Computed values

- RuWO5 (Amm2): PBEsol volume 13 Å3/atom
- Au2Ge (Fd-3m): PET-OMAD-S (machine-learned potential) volume 19 Å3/atom
- PtCu5 (P2/m), in the PtNi5 lattice: PBE DOS within ~0.2 eV of EF 0.330 states/eV per atom
- ordered W0.5Mo0.5S1.25Se0.75 (P3m1), +1.5% (0001) biaxial strain: PBE+D3(BJ) εzz (z normal to the (0001) plane) -0.512 %
- ordered Hf0.5Zr0.25Ti0.25O2 (C222), +3% (001) biaxial strain: PET-OMat-S+D3(BJ) (machine-learned potential) volume 14 Å3/atom
- SiO2 (I4/mmm): Vashishta (force field) volume 17 Å3/atom [measured: SiO2 (P3221): volume 12.56 Å³/atom (diffraction)]
- ordered Sn0.5Ge0.5Te (R-3m): PBE volume 30 Å3/atom
- PtS2 (platinum(IV) sulfide), 2D sheet, +1.2% in-plane biaxial strain: PBE lowest ω_opt(Γ) (< 0 if imaginary) 284.9 cm^-1
- HfTa8AlC6 (P-6m2): PBE (remark: doubtful: it includes the strain energy of another functional's geometry) ΔEf -0.6 eV/atom
- Cr4C3N (Pm-3m): r2SCAN (remark: not the ground state) net magnetic moment μ 1.0 μ_B/atom
- LaFe2Ge2 (I4/mmm): LDA (VWN) DOS within ~0.2 eV of EF 0.780 states/eV per atom
- Li3PS4 (lithium orthothiophosphate) (I-42m), uniaxial strain ε = -2% along [110]: PBEsol volume 19 Å3/atom
- Sn7C (P-43m), -4.5% biaxial strain parallel to (001), zero out-of-plane strain: r2SCAN DOS within ~0.2 eV of EF 0.223 states/eV per atom, strain energy 48.98 meV per atom, average in-plane normal stress (+ tensile, − compressive) -6.495 GPa
- Pt3CoB4 (Pm): PBEsol volume 10 Å3/atom
- FePt (Pm-3m), on the lattice of FeNi: r2SCAN net magnetic moment μ 1.7 μ_B/atom [measured: unstrained FePt (L1_0, P4/mmm): saturation moment per atom 1.7 μB (approximate value, magnetometry)]
- Sn2PbSi (Pmm2), +0.75% (001) biaxial strain: LDA (VWN) mean Fermi speed 5.495 10⁵ m/s
- AuCuSn2 (Imm2), +1% (010) biaxial strain: SevenNet-0 (machine-learned potential) strain energy 1.161 meV per atom, average in-plane normal stress (+ tensile, − compressive) 0.862 GPa
- Zr6CN3 (R3), -4.5% biaxial strain parallel to (0001), zero out-of-plane strain: r2SCAN DOS within ~0.2 eV of EF 0.575 states/eV per atom, strain energy 99.86 meV per atom, average in-plane normal stress (+ tensile, − compressive) -26.30 GPa
- EuW4Si2 (Pnnm): PBE+U volume 19 Å3/atom
- SrPbZr2O6 (Amm2): PBEsol electron effective mass 0.71 m0
- ordered BaZr0.5Ti0.5O3 (P4/mmm), uniaxial strain ε = -1.2% along [110]: HSE06 theoretical band gap 3.2 eV [measured: unstrained BaZr0.5Ti0.5O3 (alloy, Pm-3m): band gap 3.3 eV (diffuse reflectance)]
- MnRuCo2Pb2 (P-3m1): PBEsol net magnetic moment μ 0.9 μ_B/atom
- YGaAlN3 (Cm), uniaxial strain ε = +1.5% along [100]: MACE-MPA-0 (machine-learned potential) volume 13 Å3/atom
- FeAuNi2 (Pmma): revPBE ΔEf 0.0 eV/atom
- ordered Ga0.5Al0.5Sb (R3m): GLLB-SC (remark: doubtful) directionally averaged hole effective mass (harmonic mean) 0.109 m0
- ordered Cs0.25Rb0.75I0.5Br0.5 (I4/mmm): LDA (remark: doubtful) directionally averaged hole effective mass (harmonic mean) 0.856 m0
- NiCu2Al3 (P4/mmm): PBEsol volume 12 Å3/atom
- BP (F-43m), on the lattice of BAs: HSE06@PBE theoretical lowest direct bandgap 4.127 eV [measured: BP (F-43m): smallest direct gap 4.25 eV (film, photo- and electroreflectance)]
- ordered Cd0.4Zn0.6S0.6Se0.4 (R3m): Stillinger-Weber (force field) volume 23 Å3/atom
- CdCu5 (P6/mmm): r2SCAN DOS within ~0.2 eV of EF 0.323 states/eV per atom
- ScGaP2O8 (P-4): HSEsol theoretical lowest direct bandgap 6.820 eV
- Ti3HfCN3 (Amm2), +1.5% (100) biaxial strain: vdW-DF-C09 DOS within ~0.2 eV of EF 0.362 states/eV per atom, strain energy 8.041 meV per atom, average in-plane normal stress (+ tensile, − compressive) 8.254 GPa